HSE12s predicts that Zr2S (P63/mmc, no. 194) (at 2.5 GPa) has a V/N of 19.8 Å³ per atom. HSE predicts that Pt2Ni3Pb4 (P3m1, no. 156) (at 6 GPa) has a density of states within about 0.2 eV of the Fermi energy of 0.351 states/eV per atom. r²SCAN predicts that MoSi2-type Zr2Pd (remark: doubtful) has a density of states within about 0.2 eV of the Fermi energy of 0.641 states/eV per atom and an average band velocity magnitude at E_F of 4.534 10⁵ m/s. GGA-PBEsol gives Ru8Si (I4/mmm) a lowest optical phonon frequency at Γ (imaginary shown as negative) of 131.5 cm-1. HSE predicts that MgZr4N5 (I4/m, no. 87) has a density of states within about 0.2 eV of the Fermi energy of 0.183 states/eV per atom. GGA-PBEsol gives β-HgS (F-43m) (+0.75% biaxial strain in the (001) plane) a calculated E_gap of 0.00 eV. Experiment gives HgS (F-43m) an optical gap of 0.54 eV (film, absorption edge from transmission and reflection). HISS predicts that LaMnSbO6 (P312, no. 149) (+2% biaxial strain in the (0001) plane, other dimensions held) has a largest local spin magnetic moment μ_spin of 2.857 μB. PET-OMat-S (machine-learned potential) predicts that Ru6Ag6CuNi3 (Fmm2) (+2.25% shear strain between [001] and [100]) has an energy difference ΔE with respect to the unstrained lattice of 0.955 meV atom⁻¹ and a shear component of the stress tensor of 0.920 GPa. r²SCAN gives Hf4Ru3Zn (P4/mmm, no. 123) a V/N of 17.1 Å³ per atom. GGA-PBEsol gives Ba5Si (P4/mmm, no. 123) a density of states within about 0.2 eV of the Fermi energy of 1.387 states/eV per atom, a Hill shear modulus of 6.67 GPa, a Hill-averaged Young's modulus of 16.85 GPa, an elastic constant C11 of 26.55 GPa, an elastic constant C12 of 9.09 GPa and an elastic constant C13 of 6.23 GPa. G0W0+BSE predicts that Xe (P63/mmc, no. 194) has a ground-state direct-exciton binding energy of 1.557 eV, an energy of the lowest optically active exciton of 8.237 eV and a refractive index at 589 nm including excitonic effects of 1.475. Experiment gives Xe (fcc, Fm-3m) an exciton binding energy of 1.02 eV (Wannier series Rydberg from n>1 states; n=1 exciton deviates, exciton series spectra). Experiment gives Xe (solid, Fm-3m) a refractive index of 1.49 (40 K). SevenNet-0 (machine-learned potential) gives Zn2HfSiO6 (R3) (remark: without LO-TO splitting) a highest Γ-point phonon frequency of 809 cm-1. r2SCAN+rVV10 predicts that alpha-tetrathiafulvalene (C6H4S4) (at 1.5 GPa) (remark: doubtful) has an electron effective mass of 1.15 mₑ. r²SCAN gives Pt2Ni3Al5 (C2/m, no. 12) a unit-cell parameter a of 12.78 Å, a unit cell dimension b of 4.124 Å, a unit-cell edge length c of 5.137 Å, a crystallographic density D_x of 9.029 g/cm3, an avg. NN distance r_NN of 2.498 Å and an angle between the a and c axes of the conventional cell of 107.6 degrees. GGA-PBEsol predicts that In5GaN3Sb3 (Pmm2, no. 25) has a V/N of 22.6 Å³ per atom. DFT-LDA gives V7Ru (Im-3m, no. 229) a ΔH_f of -0.16 eV per atom. HISS+SOC predicts that SrTaNO2 (P4mm) (remark: without LO-TO splitting) has a highest Γ-point phonon frequency of 783 cm-1. HSE06+D3 gives C7H5NO5 (P-1, no. 2) a unit-cell parameter a of 5.097 Å, a unit cell dimension b of 8.796 Å, a unit-cell edge length c of 9.294 Å, a crystallographic density D_x of 1.710 g/cm3, an avg. NN distance r_NN of 1.151 Å and a minimum distance from H to its nearest neighbors of 0.986 Å. Experiment gives it a = 5.123, b = 8.776, c = 9.268 Å (120 K, X-ray diffraction, on the paper's own axes). r²SCAN gives beta-NaFeO2-type MgSiN2 (at 4 GPa) a calculated minimum vertical band gap of 5.430 eV. Experiment gives MgSiN2 (Pna21) a smallest direct gap of 6.35 eV (film, optical transmittance). vdW-DF-C09 gives W4NbMo5 (P4/mmm, no. 123) (on the lattice of Ta4NbMo5) a calculated E_gap of 0.00 eV. optB86b-vdW predicts that Zr4AsSe5 (C2/m, no. 12) has a density of states within about 0.2 eV of the Fermi energy of 0.424 states/eV per atom. GGA-PBEsol predicts that Hf3ZrCN2 (R3m, no. 160) (+3% uniaxial strain along [11-20]) has a V/N of 13.6 Å³ per atom. rVV10 gives Li2CdSi (Fm-3m, no. 225) a density of states within about 0.2 eV of the Fermi energy of 0.352 states/eV per atom, an average band velocity magnitude at E_F of 7.962 10⁵ m/s, a Hill shear modulus of 16.05 GPa, a Hill-averaged Young's modulus of 42.61 GPa, an elastic constant C11 of 44.53 GPa and an elastic constant C12 of 39.43 GPa. DFT-LDA gives IrGeTe4 (P2/m, no. 10) a density of states within about 0.2 eV of the Fermi energy of 0.401 states/eV per atom.